DFT results

crystal & symmetry & case & theory & remark & result & expt. \\
\hline
MgCdHgSe3 & No. 156 & - & PBE0@PBE & - & theoretical largest gap near E_F 1.757 eV; theoretical energy gap between occupied and unoccupied states 1.757 eV & - \\
GeSi2 & No. 8 & neutral vacant Si site (VSi) (site 2 of 8), supercell size: 36 atoms & hybrid DFT (HSE06) & - & largest local spin magnetic moment μ_spin 0.000 μB & - \\
Nb6AsP5(010) surface & No. 44 & 5.0 Å thin film & DFT (PBE) & doubtful: it includes the strain energy of another functional's geometry & surface energy 2.7 J m⁻² & - \\
InSn(010) surface & No. 12 & 5.7 Å thin film & AM05 & - & theoretical band-gap energy 0.0 eV & bulk InSn (phase not stated): band gap 0 eV (a metal, no gap) \\
AgIn(11-20) surface & No. 156 & 9.4 Å thin film & DFT (LDA) & - & theoretical band-gap energy 0.0 eV & - \\
HfO2(100) surface & No. 137 & 8.9 Å thin film & DFT (PBEsol) & - & conduction band minimum below the vacuum level 1.8 eV & HfO2 (phase not stated): electron affinity 2.7 eV \\
KGdO2 & R-3m & (11-20) surface, 5.2 Å film & DFT (PBEsol) & - & nearest-neighbor distance averaged over all atoms 2.345 Å; slab thickness between the outermost nuclei 3.726 Å; minimum nearest-neighbour distance 2.171 Å & - \\
CuAl3 & No. 123 & substitutional In impurity at the Al site (InAl) (next to 12 Al), 1 out of 24 & DFT (PBEsol) & - & density of states N(E) averaged over approximately E_F ± 0.4 eV 0.346 states/eV per atom & - \\
SnSi2Ge3(11-20) surface & No. 156 & hydrogen-terminated film, 6.1 Å thick & DFT (PBEsol) & - & theoretical minimum direct band gap 1.395 eV & - \\
GaAlN2(010) surface & No. 8 & 7.9 Å thin film & revPBE+D3 & - & theoretical minimum direct band gap 2.242 eV & - \\
BaSrF2I2(010) surface & No. 11 & 6.8 Å thin film & HSE06@PBE & - & theoretical band-gap energy 5.0 eV & - \\
Nb6AlSiC4 & No. 187 & neutral vacant Al site (VAl), 48-atom host supercell, chemical potentials taken from the elemental phases & PET-OMAD-S (machine-learned potential) & - & defect formation energy 2.6 eV & - \\
Si2CGe & No. 25 & neutral vacant Si site (VSi) (next to 4 Ge), supercell size: 32 atoms & GFN1-xTB (tight binding) & - & density of states N(E) averaged over approximately E_F ± 0.4 eV 0.193 states/eV per atom & - \\
C14 TaMn2 & - & - & PET-OMat-S (machine-learned potential) & - & average volume per atom 13 A^3/atom & volume 13.26 Å³/atom (diffraction) \\
BaMo6S8 & R-3 & - & MS2 & - & density of states N(E) averaged over approximately E_F ± 0.4 eV 0.475 states/eV per atom & - \\
LaPt3Si & No. 6 & neutral vacant La site (VLa), 30-atom host supercell, chemical potentials taken from the elemental phases & DFT (PBEsol) & - & defect formation energy 4.6 eV & - \\